1. PtTi<sub>2</sub>SiGe (I4/m): DFT-PBEsol volume 15.0 Å³ per atom
2. Al<sub>4</sub>N<sub>3</sub>P (Cm): DFT-PBEsol volume 12.6 Å³ per atom
3. YRbSe<sub>2</sub> (R-3m): SevenNet-0 (machine-learned potential) volume 31.4 Å³ per atom
4. Co<sub>2</sub>YCaSi (Imm2): DFT-HSE06 volume 18.0 Å³ per atom
5. SnAlCuSe<sub>4</sub> (I-4): DFT-PBEsol volume 24.3 Å³ per atom
6. NiCo<sub>5</sub>Fe<sub>2</sub> (I4/mmm): DFT-PBEsol volume 10.6 Å³ per atom
7. Hg<sub>4</sub>Sr<sub>2</sub>Ba (Immm): HISS volume 33.8 Å³ per atom
8. CdLiBN<sub>2</sub> (I-4m2): DFT-PBEsol volume 14.5 Å³ per atom
9. Tl<sub>2</sub>Te (P-3m1), (0001)-plane biaxial strain: +1.5%: MACE-MPA-0 (machine-learned potential) volume 38.8 Å³ per atom; vs experiment: unstrained Tl2Te (C2/c): volume = 32.68 Å³/atom (293 K, diffraction)
10. Mg3N2 (P-3m1): SOGGA volume 11.5 Å³ per atom
11. SnCd5STeSe4 (Cm): DFT-PBEsol volume 23.1 Å³ per atom
12. C<sub>4</sub>H<sub>12</sub>P<sub>10</sub>S<sub>8</sub> (P-1), external pressure of 2 GPa: rVV10 volume 14.8 Å³ per atom
13. BaNiO2 (barium nickel oxide) (Cmcm), (100) biaxial strain, ε = +2.4%: DFT-PBEsol volume 15.8 Å³ per atom; vs experiment: unstrained BaNiO2 (Cmcm): volume = 15.58 Å³/atom (diffraction)
14. Mg<sub>2</sub>Cd<sub>5</sub>Te<sub>7</sub> (R3m), -2.4% [0001] uniaxial strain: DFT-PBEsol volume 33.7 Å³ per atom
15. ZrHfO<sub>2</sub>Se<sub>2</sub> (Pmm2): DFT-PBEsol volume 19.5 Å³ per atom
16. Ge<sub>2</sub>SnTe<sub>4</sub> (C2/m): DFT (LDA) volume 28.7 Å³ per atom
17. AlNi<sub>4</sub>Hf<sub>2</sub>Mg (P-3m1): PET-OMat-S (machine-learned potential) volume 14.8 Å³ per atom
18. β-quartz GeO<sub>2</sub>: rev-vdW-DF2 volume 16.7 Å³ per atom; vs experiment: GeO2 (P42/mnm): volume = 9.20 Å³/atom (diffraction)
19. Hf3Ti3CoSeS (P-6), +0.8% biaxial strain in the (0001) plane: DFT-HSE06 volume 16.4 Å³ per atom
20. Au<sub>6</sub>LiCoMn (Cm): DFT-PBEsol volume 15.5 Å³ per atom
21. TiCo<sub>2</sub>Si<sub>2</sub> (I4/mmm): DFT (LDA) volume 12.2 Å³ per atom
22. TiCu<sub>2</sub>MgTe<sub>4</sub> (I-42m): DFT-r2SCAN volume 28.7 Å³ per atom
23. BiLi<sub>2</sub>TlCl<sub>6</sub> (R-3), external pressure of 0.5 GPa: DFT-HSE06 volume 28.9 Å³ per atom
24. W<sub>2</sub>AlNaO<sub>8</sub> (P-3m1): DFT-HSE06 volume 14.3 Å³ per atom